- HfS3 (#11): PBE+D3(BJ) length of lattice vector a 5.045 Å, unit-cell edge length b 3.573 Å, cell length c 8.876 Å, mass per unit volume 5.747 g cm⁻³, average nearest-neighbor distance 2.333 Å, conventional unit-cell parameter β 97.14 deg [observed: a = 5.114, b = 3.608, c = 8.974 Å (monoclinic ZrSe3-type, powder XRD, on the paper's own axes), density 5.7 g/cm³]
- In5YN6 (#12): GGA-PBE mass per unit volume 7.747 g cm⁻³, average nearest-neighbor distance 2.331 Å, length of lattice vector a 14.55 Å, unit-cell edge length b 3.379 Å, cell length c 6.690 Å, conventional unit-cell parameter β 103.3 deg
- chalcopyrite InCuSe2 (#122), +0.5% equibiaxial strain in (001): GGA-PBEsol average volume per atom 24.2 Å³ per atom [observed: unstrained InCuSe2 (I-42d): volume 24.24 Å³/atom (diffraction)]
- ordered In0.5Ga0.5S (#160), (0001)-plane biaxial strain: +2%, cell clamped out of plane: r²SCAN+D4 orientationally averaged effective hole mass (harmonic average) 0.342 mₑ
- MnPBr (#29), magnetic ordering: ferromagnetic: GGA-PBE electronic density of states near the Fermi level (within about 0.4 eV) 0.601 states/eV per atom, spin polarization P close to the Fermi level -73.21 %, highest spin magnetic moment among all atomic sites 1.173 μB
- ordered Mg0.75Cd0.25Te (#215), sheared by +2.25% between the [001] and [110] axes: GGA-PBEsol computed lowest direct bandgap 1.555 eV [observed: Mg0.75Cd0.25Te (alloy, F-43m): band gap 2.8 eV (film)]
- ordered W0.25Mo0.75Se0.25Te1.75 (#6): rev-vdW-DF2 electronic density of states near the Fermi level (within about 0.4 eV) 0.339 states/eV per atom
- NiCoRu2 (#187): GGA-PBEsol avg. Fermi velocity vF 3.398 10⁵ m/s, highest spin magnetic moment among all atomic sites 0.923 μB, intraband plasma frequency ωp (isotropic average) 6.308 eV, ωp (basal plane) 7.035 eV, ωp ∥ c 4.516 eV, directionally averaged resistivity–mean free path product 6.030 10⁻¹⁶ Ω m²
- ordered Al0.5In0.5N (#166), [0001] axis strained uniaxially by +0.75%: PET-OMat-S (machine-learned potential) average volume per atom 10.8 Å³ per atom
- SnAg (#221): r²SCAN electronic density of states near the Fermi level (within about 0.2 eV) 0.333 states/eV per atom, total-energy difference E − E_P3m1 22.41 meV/atom
- Ga2PAs (P3m1): GGA-PBE computed VBM–CBM gap 0.98 eV [observed: Ga2PAs (alloy, F-43m): band gap 2.0 eV (300 K)]
- WRb2Cl6 (#225), same cell size and shape as Cs2WCl6: GGA-PBE Hill-averaged Poisson ratio 0.255, longitudinal sound speed in the polycrystalline material 1.731 km/s, transverse sound velocity vt of the polycrystalline aggregate 0.992 km/s, elastic Debye temperature θD 102.8 K